- Sc₄ZrP₅ (P6₃/mmc): r2SCAN meta-GGA volume 18.8 Å³ per atom
- HfSiAs (P4/nmm): r2SCAN meta-GGA volume 17.7 Å³ per atom
- silicon arsenide (C2/m), without spin polarization: r2SCAN+rVV10 volume 23.4 Å³ per atom
- ferroelectric perovskite cadmium titanium oxide (Pna2₁): r2SCANh volume 10.9 Å³ per atom [measured: volume 11.03 Å³/atom (diffraction)]
- RbKBi₂O₆ (Fm3̄m): r2SCAN meta-GGA volume 15.1 Å³ per atom
- GaAl₂Si₂As₃ (R3m): r2SCAN+rVV10 volume 22.0 Å³ per atom
- RuSeS (P2₁3): HSE06 hybrid DFT volume 16.0 Å³ per atom
- Ru₃OsGa₄Al₄ (P4mm): r2SCAN meta-GGA volume 13.8 Å³ per atom